Q: What does DFT (PBEsol) give for TaPt2Ag (I4/mmm) (on the lattice of HfPt2Ag)?
A: The lowest optical phonon at the zone centre (negative if imaginary) is 103.3 cm⁻¹, the resistivity from phonons at 300 K (in the basal plane) is 39.14 μΩ cm, the resistivity from phonons at 300 K (along c) is 33.47 μΩ cm, the electron-phonon coupling constant λ is 0.259 and the electrons' mean free path at 300 K is 8.119 nm.

Task: estimate the optPBE-vdW result for tetragonal Cu2HgPbSe4 (I-42m).
Answer: formation energy -0.19 eV per atom

Q: What does DFT (PBEsol) give for monoclinic NiCuAg3 (Cm) (under 16 GPa)?
A: The volume is 13.1 Å³ per atom.

Q: What does DFT (PBEsol) give for monoclinic Na2LiLu3S6 (C2/m) (remark: doubtful)?
A: The mean electron effective mass is 0.47 electron masses.

Task: estimate the DFT (LDA) result for rhombohedral CaMnF6 (R-3) (under uniaxial strain of -4.5% in the [0001] direction).
Answer: largest spin moment on one atom 2.785 μB

Q: What does rMS-RPBEl give for La4Ga2Al4SnGe (Imm2)?
A: The theoretical band gap is 0.00 eV.

Task: estimate the PET-OMat-S (machine-learned potential) result for tetragonal La2Ni2AlSi (P4mm).
Answer: formation energy -0.59 eV per atom

Q: What does PBEsol on HSE06 bands + SOC give for AlBN2 (Pmn21) (+1% biaxial strain in the (100) plane)?
A: The electron mobility at 300 K (mean over directions) is 195.3 cm²/(V s), the electron mobility at 300 K (in the strained plane, on average) is 201.3 cm²/(V s), the electron mobility at 300 K (normal to the strained plane) is 183.3 cm²/(V s), the hole mobility at 300 K (mean over directions) is 62.13 cm²/(V s), the hole mobility at 300 K (in the strained plane, on average) is 25.15 cm²/(V s) and the hole mobility at 300 K (normal to the strained plane) is 136.1 cm²/(V s).

Q: What does hybrid DFT (HSE06) give for TiTa2V3N6 (P3m1)?
A: The formation energy is -1.27 eV per atom.

Q: What does DFT (r2SCAN) give for hexagonal Mg3BAsO3 (P6_3/mmc)?
A: The mean electron effective mass is 0.15 electron masses.

Task: estimate the DFT (PBEsol) result for ZnHg4Se2Te3 (I-4m2) (on the lattice of CdHg4Se2Te3) (remark: without LO-TO splitting).
Answer: highest zone-center phonon frequency 168 cm⁻¹

Q: What does hybrid DFT (HSE06) give for tetragonal AgCuCdSiTe4 (I-4) (-1% (110) biaxial strain)?
A: The theoretical band gap is 1.13 eV.

Task: estimate the rigid-ion Morse (force field) result for ilmenite-type NiTiO3 (under uniaxial strain of -0.5% in the [0001] direction) (remark: not the ground state).
Answer: lowest optical phonon at the zone centre (negative if imaginary) 164.6 cm⁻¹

Task: estimate the DFT (PBEsol) result for hexagonal WPt5 (P-62m) (under uniaxial strain of +3% in the [1-100] direction).
Answer: lowest optical phonon at the zone centre (negative if imaginary) 73.63 cm⁻¹

Q: What does WC give for Fe3Se (Cmcm) (remark: doubtful: it includes the strain energy of another functional's geometry)?
A: The formation energy is 0.18 eV per atom.

Q: What does DFT (r2SCAN) give for trigonal KIrS2 (P-3m1) (remark: without LO-TO splitting)?
A: The highest zone-center phonon frequency is 347 cm⁻¹.

Task: estimate the DFT (LDA) result for TaCuAl2 (P4/mmm).
Answer: volume 14.2 Å³ per atom

Task: estimate the DFT (PBEsol) result for tetragonal CuAlTe2 (I-42d) (-1.6% (001) biaxial strain) (remark: without LO-TO splitting).
Answer: highest zone-center phonon frequency 324 cm⁻¹

Q: What does r2SCAN+D3(BJ) give for trigonal InSiTe3 (P-31m) (under uniaxial strain of -1.6% in the [1-100] direction) (remark: without LO-TO splitting)?
A: The highest zone-center phonon frequency is 490 cm⁻¹.

Q: What does vdW-DF3-opt2 give for tetragonal KCuC2 (P4/mmm)?
A: The volume is 21.5 Å³ per atom.
As measured, KCuC2 (P42/mmc) has a volume of 22.92 Å³/atom (diffraction).

Task: estimate the PBEsol+D3 result for trigonal RbLiTeF6 (P312).
Answer: volume 17.5 Å³ per atom

Task: estimate the GAM result for AgInSe2O8 (C2/m).
Answer: volume 15.8 Å³ per atom

Q: What does HISS give for CaScNi2Ga2 (P-3m1)?
A: The lowest optical phonon at the zone centre (negative if imaginary) is 93.29 cm⁻¹.

Task: estimate the HISS result for HfZrTiS6 (P3m1).
Answer: theoretical smallest direct gap 1.652 eV